crystal	symmetry	system	theory	result	expt.
In3Al2P2Sb3	R3m	-1.5% biaxial strain in the (0001) plane	PBEsol0	calculated minimum direct energy gap 1.005 eV; E(ε) − E(0) 5.260 meV atom⁻¹; average in-plane stress (σ_xx + σ_yy)/2 (tensile > 0) -2.046 GPa	-
CdZn4S5	R3m	-	r²SCAN+D3(BJ)	calculated minimum direct energy gap 2.097 eV	CdZn4S5 (alloy, F-43m): band gap 3.25 eV (film, 190 nm, optical absorption)
Cd2Zn4S5Se	R3m	-	r2SCAN meta-GGA	calculated minimum direct energy gap 1.785 eV	-
BeHgZn2S4	R3m	-1.5% uniaxial strain along [1-100]	DD-RSH-CAM	calculated minimum direct energy gap 2.411 eV	-
CdSiPBi	I2_12_12_1	-	mBJ	calculated minimum direct energy gap 0.358 eV	-
RbPtO6I	P312	-	HSE06 hybrid DFT	calculated minimum direct energy gap 3.880 eV	-
Al2NP	Pmn2_1	in the unit cell of Ga2NP	HISS	calculated minimum direct energy gap 1.540 eV	-
LiTiRhPb	F-43m	at 5 gigapascals	HSE06 hybrid DFT	calculated minimum direct energy gap 2.064 eV	-
Hf2SnSe6	P-3m1	biaxial ε_∥ = +1%, (0001) plane	HSE06+D3	calculated minimum direct energy gap 1.866 eV; E(ε) − E(0) 2.130 meV atom⁻¹; average in-plane stress (σ_xx + σ_yy)/2 (tensile > 0) 1.344 GPa	-
strontium hexafluoroplumbate	R-3	[1-100], [11-20] shear strain component = +6.75%	DFT (PBEsol)	calculated minimum direct energy gap 3.774 eV	-
Sn4HgPbS2Te4	Cm	-	HSE06 hybrid DFT	calculated minimum direct energy gap 0.805 eV	-
NaAgCaSnS4	I-4	-	HSE06 hybrid DFT	calculated minimum direct energy gap 2.704 eV; directionally averaged hole effective mass (harmonic mean) 1.189 m0	-